| compound | space group | system | theory | remark | result | lab value |
|---|---|---|---|---|---|---|
| Pd7Al | I4/mmm | -1.6% biaxial strain in the (001) plane | MEAM (force field) | - | energy difference ΔE with respect to the unstrained lattice 3.225 meV atom⁻¹; mean in-plane stress (negative in compression) -2.194 GPa | - |
| rhombohedral RbRhSe2 | No. 166 | - | PBEsol | - | lowest zone-center optical phonon frequency (negative if imaginary) 74.83 1/cm | - |
| Cu2GeTe3 | Cm | - | r²SCAN | - | volume 27 Å³ per atom | - |
| trigonal ordered TaMoS3.5Te0.5 | No. 156 | -1% uniaxial strain along [1-100] | r2SCAN+D3(BJ) | - | average lateral strain 0.207 % | - |
| CdI2-type SiS2 | P-3m1 | - | HSE06+BSE | - | median optical transition energy 6.391 eV | - |
| rhombohedral WMoSi3C5 | No. 160 | -1.5% biaxial strain in the (0001) plane | MN15-L | - | computed energy gap 0.0 eV | - |
| Hf3FeIr2 | P4/mmm | -2.4% biaxial strain in the (001) plane | SOGGA | - | computed energy gap 0.0 eV | - |
| Pb2ZrSnO6 | Pmm2 | +1% biaxial strain in the (001) plane | r²SCAN | - | computed energy gap 3.2 eV | - |
| tetragonal LaCuOTe | No. 129 | - | PBEsol | - | volume 20 Å³ per atom | - |
| trigonal NiAgPd2Au2 | No. 156 | - | PBEsol+SOC | - | computed energy gap 0.0 eV | - |
| triclinic C8H16N2O8S2 | No. 2 | at 4 GPa | HSE06+D3(BJ) | - | computed energy gap 4.4 eV | - |
| VPt3 | P63/mmc | no spin | r2SCAN+rVV10 | - | DOS within ~0.2 eV of EF 1.154 states/eV per atom; energy relative to the ferromagnetically initialized configuration 100.2 meV per V atom | - |
| tetragonal ZrFe2Pd9 | No. 123 | - | PBEsol+SOC | - | total magnetic moment per atom 0.7 Bohr magnetons per atom | - |
| trigonal Ti3MoCo2 | No. 164 | - | PBEsol | - | DOS within ~0.2 eV of EF 0.558 states/eV per atom | - |
| tetragonal Cu2AuInTiSe4 | No. 111 | - | vdW-DF-cx | doubtful: it includes the strain energy of another functional's geometry | heat of formation -0.3 eV per atom | - |
| LiBa4Ta3O12 | Im-3m | - | PBEsol | - | heat of formation -3.1 eV per atom | - |
| monoclinic YS2 | No. 12 | - | r2SCAN+D3(BJ) | without LO-TO splitting | highest optical phonon frequency at Γ 523 1/cm | - |
| RuAl2 | I4/mmm | +2% uniaxial strain along [110] | SCAN | - | optical reflectance for 589 nm light 42.88 %; refractive index n (λ = 589 nm) 4.590; extinction coefficient at 589 nm 0.946; refractive index n (λ = 193 nm) 2.296; extinction coefficient at 193 nm 2.584 | - |
| monoclinic In3GaAl2N6 | No. 6 | Pm order with 38% unlike pairs | PET-MAD-S 1.6 (machine-learned potential) | - | volume 13 Å³ per atom | - |
| orthorhombic La4Ag5Au | No. 38 | - | PET-MAD-S 1.6 (machine-learned potential) | - | Voigt–Reuss–Hill shear modulus 15.94 GPa; Hill Young's modulus EH 43.56 GPa; isotropic Poisson ratio (VRH) 0.367; longitudinal sound speed in the polycrystalline material 3.031 km/s; transverse wave speed cT in a polycrystalline solid 1.391 km/s; ΘD (elastic) 157.4 K | - |
| monoclinic In4PAsBiSb | No. 6 | - | LDA | doubtful: it includes the strain energy of another functional's geometry | heat of formation -0.1 eV per atom | - |
| tetragonal Fe5NiSi2 | No. 115 | - | AM05 | - | DOS within ~0.2 eV of EF 0.634 states/eV per atom; near-EF spin polarization -0.92 %; highest spin moment of any atom 2.535 μB | - |
| rhombohedral La3Au3Sb2AsH3 | No. 146 | - | PBEsol | without LO-TO splitting | highest optical phonon frequency at Γ 1281 1/cm | - |
| trigonal Pb2Cd3SnS6 | No. 156 | - | PBEsol | - | C33 104.3 GPa; C44 39.24 GPa; isotropic Poisson ratio (VRH) 0.309; longitudinal sound speed in the polycrystalline material 4.130 km/s; transverse wave speed cT in a polycrystalline solid 2.171 km/s; ΘD (elastic) 257.0 K | - |
| rhombohedral Pb2CdSnTe4 | No. 160 | - | LDA | doubtful: the gap is so narrow that the bands may be inverted | reciprocal of the direction-averaged inverse hole effective mass 0.290 m₀ | - |
| body-centered tetragonal In | - | +1% uniaxial strain along [001] | PBEsol+D3 | - | volume 25 Å³ per atom | unstrained In (I4/mmm): volume 25.49 Å³/atom (diffraction) |
| CsBaHgBi | F-43m | - | TPSS | - | volume 41 Å³ per atom | - |
| hexagonal CoPtCu6 | No. 187 | - | r²SCAN | - | C13 108.6 GPa; C33 286.9 GPa; C44 42.84 GPa; highest spin moment of any atom 1.950 μB; isotropic Poisson ratio (VRH) 0.365; longitudinal sound speed in the polycrystalline material 4.710 km/s | - |
| SrZnIn | C2/m | - | PBEsol | - | heat of formation -0.4 eV per atom | - |
| monoclinic Au8Zn2Al | No. 12 | -2% biaxial strain in the (100) plane | HSE06 | - | volume 17 Å³ per atom | - |
| tetragonal Ta2Ru4NiIr | No. 123 | - | SevenNet-0 (machine-learned potential) | - | C44 29.51 GPa; isotropic Poisson ratio (VRH) 0.427; longitudinal sound speed in the polycrystalline material 4.717 km/s; transverse wave speed cT in a polycrystalline solid 1.681 km/s; ΘD (elastic) 232.9 K | - |
| trigonal W2Mo2CrN5 | No. 156 | - | r²SCAN | - | DOS within ~0.4 eV of EF 0.653 states/eV per atom | - |